First-principles data

Crystal	Space group	Case	observed	Functional	V/N [A^3/atom]
AgAlS2	P3m1	-	volume = 18.14 Å³/atom (diffraction)	PBEsol	17.9
Al2Ge	I4/mcm	-	-	MACE-MPA-0 (machine-learned potential)	18.5
B1 ScAs	-	-	volume = 20.39 Å³/atom (diffraction)	PBEsol	19.8
Au5Sn	R32	+2.4% [0001] uniaxial strain	unstrained Au5Sn (R32): volume = 17.88 Å³/atom (diffraction)	MACE-MPA-0 (machine-learned potential)	19.1